At the r2SCAN+rVV10 level, CsNi2Te3 (R-3m) shows a bulk modulus K of 27 GPa.
According to DFT-PBEsol, InZr(010) (Cmcm, no. 63) has a surface energy per unit area of 1.27 J/m^2.
At the r2SCAN+rVV10 level, Cs4AsO3 (P-3m1, no. 164) shows a computed energy band gap of 0.00 eV.
According to DFT-HSE06, rhombohedral calcium uranate has a computed energy band gap of 3.89 eV.
According to r2SCAN, harmonic, gallium arsenate (GaAsO4) (Pna2_1, no. 33) has a r2SCAN frequency of the lowest optical mode at Γ (negative values denote imaginary frequencies) of 52 cm⁻¹, a max. phonon frequency at q = 0 (r2SCAN, without NAC) of 956 cm⁻¹, a lowest cell-doubling phonon frequency (r2SCAN, negative if imaginary) of 27 cm⁻¹, a wavenumber of the largest imaginary mode at the r²SCAN level (written as negative, 0 if absent) of 0 cm⁻¹, a maximum phonon energy ħω_max (r²SCAN) of 962 cm⁻¹ and a phonon DOS centroid (r2SCAN) of 418 cm⁻¹.
At the DFT-r2SCAN level, the (010) surface of Nd2MgGeO6 (P21/c) (against: GaAs) (remark: 4f levels left out) shows an ionization potential (semilocal DFT) of 6.97 eV and a CBM depth below vacuum (semi-local functional) of 1.41 eV.
According to DFT-r2SCAN, the (001) surface of Mn3Ga7 (C2/m) has a surface energy per unit area of 0.78 J/m^2.
According to DFT-r2SCAN, SrZnBeO3 (Cc) has an atomic volume of 11.7 Å³ per atom.
According to DFT-HSE06, VGaGe (Fdd2) has a computed energy band gap of 0.00 eV.
According to DFT-r2SCAN, BaSi2S5 (I-42d) has a net magnetization of 0.00 μB/atom.
According to G0W0 from r2SCAN, Ga2P2HCl (Pmn21) has a computed QP gap at the G0W0 level of 3.22 eV.
According to DFT-r2SCAN, AlRu12Zr3C4 (Cmmm, no. 65) has a formation energy from the elements of -0.30 eV atom⁻¹.
According to DFT-r2SCAN, SnAlPt8Ge6 (Pm, no. 6) has a decomposition energy (negative if stable) of 17 meV/atom.
According to DFT-r2SCAN, Ti17S20 (R3m) has a density of 4.08 g/cm^3, a decomposition energy (negative if stable) of 45 meV/atom, an E_coh of 5.36 eV atom⁻¹ and a DOS at EF of 0.42 per eV per atom.
According to DFT-r2SCAN, the (0001) surface of Rb4MgW2O6F6 (R-3m) has a surface energy per unit area of 0.16 J/m^2.
According to DFT-r2SCAN, Pt5IrNi2Si8 (Cm, no. 8) (spin-paired calculation) has a density of 11.03 g/cm^3 and a DOS at EF of 0.204 per eV per atom.
According to DFT-r2SCAN, ZrSc5N4 (C2/m, no. 12) has a computed energy band gap of 0.00 eV.
According to DFT-HSE06, Hf2Sc2Ba4O11 (P4/mmm, no. 123) has a formation energy from the elements of -3.35 eV atom⁻¹.
In the lab, CaIrO3 (Cmcm) shows a saturation moment per atom of 0.008 μB (polycrystal, 5 K, SQUID magnetometry). At the DFT-r2SCAN level, calcium iridate (CaIrO3) (P2_1/c, no. 14) shows a site magnetic moment (max.) of 0.23 μ_B, a spontaneous magnetization of 0.00 T, an absolute spin polarisation at the Fermi level of 0.00 % and a ferromagnetic stabilization energy relative to the lowest competing magnetic order of -5 meV per magnetic atom.
At the r2SCAN, without spin-orbit coupling, averaged at 300 K, over all directions level, Ca3PbCdS5 (Cm) shows an avg. mh* of 0.37 m_0.
According to DFT-r2SCAN, BiSc3B4O12 (R32, no. 155) has a net magnetization of 0.00 μB/atom.
According to DFT-r2SCAN, PtZn2O4(011) (P2_1/m, no. 11) (remark: may be polar) has a surface energy per unit area of 1.51 J/m^2.
According to r2SCAN+U, Ba3PtV4P8O32 (P1, no. 1) has a formation energy from the elements of -2.61 eV atom⁻¹.
At the DFT-r2SCAN level, IrNi3La4 (Pmm2, no. 25) shows a shear modulus μ of 15 GPa and an E of 42 GPa.